Simulation summary

Compound; Space group; Case; experimental value; Method; Remark; Result
AlCuSSe; I2_12_12_1; -; -; HSEsol; -; computed band gap 2.57 eV
BiAs7O12; P1; -; -; rev-vdW-DF2; -; volume 15.1 Å³ per atom
In4AlN3Sb2; Imm2; -; -; r²SCAN; -; formation energy -0.09 eV per atom
Ca2SrTe3; C2/c; -; -; r²SCAN; -; formation energy -1.95 eV per atom
BiTe; F-43m; -; -; MS1; -; computed band gap 0.00 eV
Cu2Si2U; I4/mmm; -; ordered moment = 2 μB (for U, neutron powder diffraction); HSEsol; -; "density of states within about 0.2 eV of the Fermi level 0.327 states/eV per atom; spin polarisation near the Fermi level 54.20 %; largest spin moment on one atom 2.407 μB"
IrNi4; I4/mmm; -; -; DFT-LDA; doubtful; "magnetocrystalline anisotropy (positive for an easy axis) 0.066 meV/atom; magnetocrystalline anisotropy per volume (positive for an easy axis) 0.974 MJ/m³"
BrSbTe; P3m1; -; -; DD-RSH-CAM; -; "onset of strong absorption (10 per μm) 1.988 eV; reflectance at 589 nm 38.98 %; refractive index at 589 nm 4.236; extinction coefficient at 589 nm 0.596; refractive index at 193 nm 0.780; extinction coefficient at 193 nm 1.731"
Hf4MgN2O; P-6m2; -; -; r²SCAN; -; volume 14.4 Å³ per atom
C4MoV3; Imma; -; -; DFT-LDA; -; density of states within about 0.4 eV of the Fermi level 0.583 states/eV per atom
Pd2AlSn; P21/c; -2.4% uniaxial strain along [001], other dimensions held; -; HSE; -; computed band gap 0.00 eV
Ga2PAs; Cm; +1% biaxial strain in the (010) plane; -; r²SCAN; -; static dielectric constant 12.6
RuTa8; I4/mmm; (100) biaxial strain, ε = -1.5%; -; r²SCAN; -; volume 17.3 Å³ per atom
Ti2Nb5; C2/m; on the lattice of Ti2Mo5; -; HSEsol+SOC; -; computed band gap 0.00 eV
InTa7; Cmmm; -; -; r²SCAN; -; "lattice constant a 6.629 Å; lattice constant b 13.12 Å; lattice constant c 3.397 Å; density 15.52 g/cm³; mean distance to the nearest neighbour 2.851 Å; shortest distance from In to its first shell of neighbours 2.995 Å"
Co5Cr2Ni; I4/mmm; -; -; GGA-PBEsol; doubtful; net magnetic moment 0.08 μB per atom